According to r²SCAN, Pd3Be16Zn5 [P-43m] has a formation energy per atom of -0.24 eV atom⁻¹.
At the r²SCAN+rVV10 level, PtZnGa [Pnma] shows a crystallographic density D$_{x}$ of 12.18 g/cm3, an energy relative to competing phases of 17 meV atom⁻¹, a cohesive energy of 4.16 eV atom⁻¹ and a Fermi-level density of states of 0.23 per eV per atom.
At the r²SCAN level, ScRh$_{2}$In [Fm$\bar{3}$m, cubic] shows a G of 82 GPa and an elastic modulus of 211 GPa.
When PbO2 (P42/mnm) is measured, the bulk modulus is 170 GPa. According to r²SCAN, lead dioxide [Pbca, orthorhombic] has a bulk modulus K of 143 GPa.
According to r²SCAN+rVV10, CaSc$_{3}$Mg$_{2}$ [P$\bar{6}$m2, hexagonal] has a magnetic moment per atom of 0.00 μ_B/atom.
According to r²SCAN+rVV10, La$_{2}$Th [P$\bar{3}$m1, trigonal] has a crystallographic density D$_{x}$ of 8.25 g/cm3, an energy relative to competing phases of 19 meV atom⁻¹, a cohesive energy of 4.92 eV atom⁻¹ and a Fermi-level density of states of 1.54 per eV per atom.
According to HSE, Rb$_{3}$BAs$_{2}$ [Immm, orthorhombic] has a theoretical smallest direct gap of 2.36 eV.
At the G0W0 with spin-orbit coupling level, NaLiBi2Se4 [P2/m] shows a theoretical E$_{g}$ of 1.23 eV.
According to r²SCAN, TlCu$_{7}$Al$_{6}$O$_{14}$ [R$\bar{3}$, rhombohedral] has a crystallographic density D$_{x}$ of 5.80 g/cm3, an energy relative to competing phases of 78 meV atom⁻¹ and a cohesive energy of 5.24 eV atom⁻¹.
At the r²SCAN level, the (1 2 0) surface of Pt$_{3}$Cu$_{2}$Ga$_{2}$ [Ibam, orthorhombic] shows a surface energy γ of 1.28 J m⁻².
At the r²SCAN level, RbScCr$_{2}$O$_{8}$ [Pnma, orthorhombic] shows a crystallographic density D$_{x}$ of 3.25 g/cm3, an energy relative to competing phases of 6 meV atom⁻¹ and a cohesive energy of 5.24 eV atom⁻¹.
At the r²SCAN+rVV10 level, PbCdBr$_{4}$ [P2/c, monoclinic] shows a formation energy per atom of -1.02 eV atom⁻¹.
According to r²SCANh, Y$_{11}$Ga$_{20}$AlO$_{48}$ [C2, monoclinic] has a theoretical E$_{g}$ of 4.88 eV.
According to r²SCAN+U+rVV10, the (010) surface of Na2FeO4 [Cmcm] (remark: may be polar) has a surface energy γ of 0.95 J m⁻².
At the r²SCAN level, KHf$_{5}$Ta$_{3}$Sb$_{4}$S$_{24}$ [P312, trigonal] shows a bulk modulus K of 17 GPa.
According to r²SCAN, CaY$_{2}$O$_{4}$ [Pnma, orthorhombic] has a crystallographic density D$_{x}$ of 4.85 g/cm3, an energy relative to competing phases of 60 meV atom⁻¹ and a cohesive energy of 6.72 eV atom⁻¹.
In experiments on Bi2O3 (P-421c), the volume is 16.91 Å³/atom (diffraction). At the r²SCAN level, bismuth oxide [P4$_{2}$/n, tetragonal] shows a V/N of 17.0 Å³ per atom.
According to r²SCAN, Fe$_{6}$CoGe [R$\bar{3}$m, rhombohedral] has a maximum local magnetic moment of 2.93 Bohr magnetons, a magnetic polarization J of 2.18 T, an absolute spin polarisation at the Fermi level of 37 % and a magnetic energy difference ΔE = E$_{other}$ − E$_{FM}$ (lowest-energy other order) of 47 meV per magnetic atom.
At the HSE level, Cs2NaYH6 [Fm-3m] shows a theoretical E$_{g}$ of 3.93 eV.
According to the learned potential PET-OMATPES, at its own relaxed structure and not DFT's, CoBe$_{3}$Zn$_{2}$ [R$\bar{3}$m, rhombohedral] has a volume after relaxation with a machine learning potential of 10.12 Å³ per atom, a ML-potential energy of formation for structures optimised with the same potential of -0.108 eV atom⁻¹ and a MLIP energy above competing phases (MLIP-relaxed structures) of 50 meV atom⁻¹.
At the r²SCAN level, NaSr$_{4}$YAlCm(BO$_{3}$)$_{6}$ [P1, triclinic] shows a bulk modulus K of 90 GPa.
At the DD-r²SCANH level, Li$_{2}$S$_{2}$O$_{7}$ [Pnma, orthorhombic] shows a theoretical E$_{g}$ of 10.84 eV.
According to r²SCAN, Ti$_{12}$Ta$_{6}$Sn$_{5}$C$_{12}$Sb$_{4}$ [P$\bar{6}$2m, hexagonal] has a bulk modulus K of 122 GPa.
At the r²SCAN level, Ti$_{29}$N$_{30}$ [P4/m, tetragonal] shows an elongation of the Wulff polyhedron of 1, a flatness of the Wulff construction of 1.08, an area fraction of the dominant facet family in the Wulff shape of 58 %, a mean specific surface energy of the Wulff polyhedron of 1.48 J m⁻², an energy of formation of a 5 nm nanocrystal of -1.797 eV atom⁻¹ and a sphericity of the Wulff shape of 0.81.